DFT results

Sr2AlBiO6 (strontium aluminum bismuth oxide) in #225, using the Sr2AlTaO6 cell parameters; PBE; lowest zone-center optical phonon frequency (negative if imaginary) -171.2 cm-1
intermetallic CuSn2 in #139, using the AgSn2 cell parameters; TPSS; average DOS within approximately ±0.2 eV of the Fermi level 0.398 states/eV per atom; mean Fermi speed 8.935 10⁵ m/s
Mo2Se3Te in #156; HSE06; calculated bandgap energy 1.06 eV [measured: Mo2Se3Te (alloy, P63/mmc): optical gap = 1.42 eV (1 layer, photoluminescence peak)]
NiAs-type TiAs, relaxed from the NiAs structure type; LDA; V/N 16.7 Å³ per atom
ScLaSi2O7 in #5; PBEsol; V/N 12.7 Å³ per atom
In2Bi in P6/mmm; r2SCAN (remark: doubtful); average DOS within approximately ±0.2 eV of the Fermi level 0.393 states/eV per atom
Cd5STe4 in #160, -1.6% [11-20] uniaxial strain; PET-OMat-S (machine-learned potential); ΔE vs. the undeformed cell 1.084 meV/atom; axial stress under uniaxial loading (tensile positive) -0.629 GPa
In2GaAs3 (indium gallium arsenide) in #156, under biaxial strain of +3% in the (0001) plane; PBEsol; V/N 27.5 Å³ per atom
CaF2-type CoSi2, under biaxial strain of +1.6% in the (001) plane; PBE; calculated bandgap energy 0.00 eV
CrSO3F in #62; PBE+U; net magnetization 0.00 μB per atom
InB7N8 in #35; rev-vdW-DF2 (remark: doubtful); hole conductivity effective mass (directional harmonic mean) 0.699 m0
ZrTiSe4 (zirconium titanium selenide) in #166; r2SCAN; ρ 5.957 g/cm3; average nearest-neighbor distance 2.627 angstrom; lattice parameter a 4.926 angstrom; c 18.11 angstrom; mean first-shell distance ⟨R⟩ for the Se site 3.004 angstrom
GaAs (gallium arsenide); r2SCAN; Hill-averaged Poisson ratio 0.230; empirically estimated Vickers hardness 7.200 GPa; longitudinal wave velocity of the polycrystalline aggregate 5.073 km s⁻¹; transverse sound velocity v_t of the polycrystalline aggregate 3.005 km s⁻¹; Θ_D (elastic) 349.8 K [measured: Poisson's ratio = 0.29 (sphalerite), Knoop hardness = 750 kgf/mm² (cubic, 298 K), longitudinal speed of sound = 5.24 km/s, transverse speed of sound = 3.35 km/s (single crystal, 300 K, piezoelectrically active shear mode), Debye temperature = 344 K (cubic)]
Cd5S2SeTe2 in #119; LDA; hole conductivity effective mass (directional harmonic mean) 0.165 m0
FePSe3 in R-3; LDA (remark: doubtful: it includes the strain energy of another functional's geometry); ΔH_f -0.17 eV per atom
MgCdZn2O4 (magnesium cadmium zinc oxide) in #6, +1.2% [010] uniaxial strain; PBE; lattice parameter a 5.424 angstrom; unit-cell parameter b 3.401 angstrom; c 5.838 angstrom; ρ 5.111 g/cm3; average nearest-neighbor distance 2.021 angstrom; minimum first-shell distance around Mg 1.966 angstrom